{"compound": "Ni3Ti-type Pd3Zr", "method": "EAM (force field)", "volume [Å³/atom]": 17.1, "lab value": "volume = 15.74 Å³/atom (diffraction)"}
{"compound": "C2Ca2CoN2", "space_group": "Ibam", "system": "point defect Ga_Co, on 1 of 4 sublattice sites", "method": "optB86b-vdW", "remark": "doubtful: it includes the strain energy of another functional's geometry", "ΔE_sub [eV]": 2.75}
{"compound": "C4OZr8", "space_group": "P-4m2", "system": "point defect V_C^{0} (site 3 of 3), 26-atom supercell", "method": "r2SCAN", "average DOS within approximately ±0.4 eV of the Fermi level [states/eV per atom]": 0.562}
{"compound": "AlCu2LaMg(100) surface", "space_group": "I-4m2", "system": "film 4.1 angstroms in thickness", "method": "HSEsol", "workfunction [eV]": 3.01}
{"compound": "Cr3Pd2", "space_group": "I4/mmm", "system": "(110) surface, 7.8 Å film", "method": "MS-B86bl", "average DOS within approximately ±0.2 eV of the Fermi level [states/eV per atom]": 0.911}
{"compound": "ZnSnAsSb", "space_group": "I212121", "system": "Al substituting for Sn, 1 in 8", "method": "r2SCAN+D3(BJ)", "ΔE_sub [eV]": -0.33}
{"compound": "AsIn4PSb2", "space_group": "P-4m2", "system": "point defect In_Sb^{0}, 32-atom supercell", "method": "HSE06", "calculated gap between the highest occupied and lowest unoccupied levels [eV]": 0.000}
{"compound": "La4Pt", "space_group": "I4/m", "method": "LDA", "average DOS within approximately ±0.4 eV of the Fermi level [states/eV per atom]": 1.404}
{"compound": "Cu2S5Sb2", "space_group": "C2/m", "system": "2D sheet, 1 monolayer", "method": "r2SCAN+D3(BJ)-ATM+SOC", "average DOS within approximately ±0.2 eV of the Fermi level [states/eV per atom]": 0.535}
{"compound": "K2BaMnV2O8", "space_group": "P-3m1", "system": "neutral O vacancy (5-fold site), 28-atom cell", "method": "r2SCAN+rVV10", "total magnetic moment per cell [μB]": 10, "largest atomic spin magnetic moment [μB]": 4.341}
{"compound": "ZrSn4S10", "system": "Cl substituting for S (site 2 of 5) in a sheet, 1 in 20", "method": "PBEsol", "remark": "doubtful: the cell isn't fully relaxed", "total magnetic moment per cell [μB]": 0.332, "largest atomic spin magnetic moment [μB]": 0.034}
{"compound": "Ca2HfP3Pt7", "space_group": "I-4m2", "system": "point defect V_Pt^{0} (site 1 of 4), 26-atom supercell", "method": "HSE06", "average DOS within approximately ±0.4 eV of the Fermi level [states/eV per atom]": 0.252}